Computed values

Task: estimate the r2SCAN result for ordered Fe3Ga0.5In0.5 (No. 123).
Answer: bulk modulus 140 GPa

Q: What does vdW-DF3-opt1 give for AgLi3I4 (No. 38)?
A: The hole mass (harmonic mean over directions) is 0.828 m_e.

Task: estimate the rSCAN result for LiAgBa2Te2F2 (No. 115).
Answer: hole mass (harmonic mean over directions) 0.567 m_e

Q: What does WC give for RhSbS (No. 31) (keeping the RhAsS lattice) (remark: doubtful: the gap is so narrow that the bands may be crossed or inverted)?
A: The calculated smallest direct gap is 0.673 eV.

Task: estimate the LDA result for MnMg2Cl6 (No. 12) (↑↓↑↓ spin stacking of (110) planes).
Answer: largest spin moment on one atom 4.554 μB

Q: What does PBEsol give for Nb2SrS6 (No. 162)?
A: The extinction coefficient at 193 nm is 1.403.

Q: What does PET-OMat-S (machine-learned potential) give for Ni3ScB2 (No. 191)?
A: The formation energy is -0.5 eV per atom.

Q: What does vdW-DF-C09 give for WBi2O6 (No. 12) ((100) in-plane biaxial strain of -3%)?
A: The calculated band gap is 1.9 eV.

Q: What does LDA give for Al2NiPt (No. 123)?
A: The formation energy is -0.9 eV per atom.

Q: What does PBEsol give for BaSeCl (No. 12)?
A: The calculated band gap is 1.8 eV.

Task: estimate the PBEsol result for Au4V (No. 87) (↑↑ spin arrangement).
Answer: density of states within about 0.4 eV of the Fermi level 0.809 states/eV per atom, spin polarisation near the Fermi level 66.88 % and largest spin moment on one atom 1.600 μB
Measurements on Au4V (I4/m) find an ordered moment of 1 μB (for V, pulsed-field magnetization).

Task: estimate the rMS-RPBEl result for MgIr2Ga2 (P4/mbm).
Answer: volume 15 Å³ per atom

Q: What does optB88-vdW give for CSe2 (No. 136)?
A: The volume is 30 Å³ per atom.

Q: What does vdW-DF3-opt2 give for PtNbHfS6 (No. 156)?
A: The formation energy is -1.1 eV per atom.

Task: estimate the r2SCAN result for PtMn (No. 51).
Answer: density of states within about 0.4 eV of the Fermi level 0.369 states/eV per atom and largest spin moment on one atom 4.074 μB
In experiments on PtMn (ordered), the ordered moment is 4.3 μB (for Mn, neutron diffraction).

Q: What does r2SCAN give for CuSrSi (No. 194)?
A: The formation energy is -0.4 eV per atom.